Simulation summary

tetragonal calcium titanium trioxide, -2.4% biaxial strain in the (001) plane
functional: GGA-PBEsol
atomic volume: 10.7 Å^3/atom
experimental value: unstrained CaTiO3 (I4/mcm): volume 11.76 Å³/atom (298 K, diffraction)

orthorhombic Fe8Co5Pd3 [Cmm2, orthorhombic], +1.5% biaxial strain in the (001) plane
functional: EAM (force field)
remark: doubtful: it relaxed to a cell whose proportions differ from the given one's by over 8%
atomic volume: 12.2 Å^3/atom